Computed values

r²SCAN predicts that Nb<sub>3</sub>S<sub>4</sub>Se<sub>2</sub> (space group #86) has a calculated band gap of 0.00 eV.
r²SCAN predicts that GdLiMo<sub>2</sub>O<sub>8</sub> (space group #13) (remark: the magnetic order is undecided) has a net moment of 0.00 μB/atom.
r²SCAN gives a (001)-oriented surface of Al<sub>2</sub>C<sub>2</sub>Sr (space group #139) a surface energy of 1.01 J/m2.
optB86b-vdW predicts that Cs<sub>2</sub>Li<sub>4</sub>O<sub>3</sub> (space group #139) has a net moment of 0.00 μB/atom.
r2SCAN+rVV10 gives a (110)-oriented surface of CdN<sub>6</sub>Sn<sub>3</sub>Zn<sub>2</sub> (space group #82) a surface energy of 1.81 J/m2.
r2SCAN+U gives O<sub>14</sub>ScV<sub>5</sub> (space group #85) an energy of formation of -2.47 eV/atom.
r²SCAN gives a neutral In vacancy in InGaF4 (space group P21/c) a change of the net moment by a vacancy of 0.00 μB.
r²SCAN predicts that Zr11Sn2N10 (space group R-3m) has a volume of 13.5 Å³/atom.
r²SCAN predicts that C<sub>2</sub>NbSTa<sub>2</sub> (space group #194) has a density of 11.21 g/cm³, an energy above competing phases of 158 meV/atom, a cohesive energy of 7.45 eV/atom and a states at Fermi level of 0.29 per eV per atom.
r2SCAN+rVV10 predicts that Bi14SnTcAs8S12 (space group P3m1) has a shear modulus of 26 GPa and a Young's modulus of 64 GPa.
HSE gives CdGa7Al7PbAs16 (space group C2) a calculated band gap of 1.06 eV.
r²SCAN predicts that BaBPO5 (space group P3221) has a volume of 12.8 Å³/atom. In experiments on it, the volume is 12.77 Å³/atom (diffraction).
r2SCAN+rVV10 predicts that K16Cd8OTe15 (space group P-1) has a shear modulus of 7 GPa and a Young's modulus of 18 GPa.
r²SCAN predicts that Ge<sub>9</sub>Hf<sub>10</sub>O<sub>40</sub>Te (space group #5) has a net moment of 0.00 μB/atom.
r²SCAN gives Sn(PO<sub>4</sub>)F·H<sub>2</sub>O (space group #14) an energy of formation of -1.89 eV/atom.
DD-r2SCANH with spin-orbit coupling gives O<sub>11</sub>Ta<sub>2</sub>W<sub>2</sub> (space group #166) an excess of the least direct gap over the band gap by DD-r2SCANH of 0.00 eV.
r2SCAN+D4 gives a (100)-oriented surface of BiH<sub>2</sub>LiO<sub>4</sub> (space group #12) an ionization energy of 6.76 eV.
r²SCAN gives B<sub>2</sub>C<sub>12</sub>Cs (space group #175) a density of 2.07 g/cm³, an energy above competing phases of 70 meV/atom, a cohesive energy of 6.99 eV/atom and a states at Fermi level of 0.17 per eV per atom.
r2SCAN+U gives CaLa2Co2Si3O12 (space group I41/acd) a density of 4.98 g/cm³ and an energy above competing phases of 28 meV/atom.
r²SCAN predicts that Hf2Ta3CuC4N2 (space group R-3m) has a net moment of 0.00 μB/atom.
GGA-PBEsol gives Co3Ge2 (space group Pnma) a shear modulus of 84 GPa and a Young's modulus of 221 GPa.
r2SCAN+rVV10 gives Na3In2AlTe6 (space group I-42d) a density of 4.22 g/cm³, an energy above competing phases of 18 meV/atom and a cohesive energy of 3.03 eV/atom.
r²SCAN gives Br<sub>6</sub>Mg<sub>2</sub>Sr (space group #162) a calculated band gap of 4.98 eV.
r2SCAN+rVV10 predicts that CsLa<sub>3</sub>SnTe<sub>3</sub> (space group #10) has a net moment of 0.00 μB/atom.
r2SCAN+rVV10 gives BiClO<sub>2</sub>Sr (space group #63) a shear modulus of 23 GPa and a Young's modulus of 59 GPa.
r2SCAN+rVV10 gives SrNb2Se4 (space group Pbcm) a bulk modulus of 71 GPa.
GGA-PBEsol predicts that GaPtTa (space group #216) has an energy of formation of -0.58 eV/atom.
r²SCAN gives the (101) surface of Ta7WSi16 (space group I4/mmm) a surface energy of 2.21 J/m2.
r²SCAN predicts that AsBC<sub>39</sub>Si<sub>39</sub> (space group #1) has a density of 3.28 g/cm³, an energy above competing phases of 37 meV/atom and a cohesive energy of 6.36 eV/atom.
HSE predicts that HfN<sub>8</sub>Si<sub>5</sub> (space group #36) has a calculated band gap of 3.69 eV.
r²SCAN gives the (116) surface of V5Mn4Fe2 (space group I4/mmm) a surface energy of 2.62 J/m2.
the study of doping limits (r2SCAN, against HSE06's band edges) predicts that Sc2O2Se (space group P-3m1) has a p-type doping limit above the valence-band top of -0.55 eV and a n-type doping limit below the conduction-band bottom of -0.29 eV.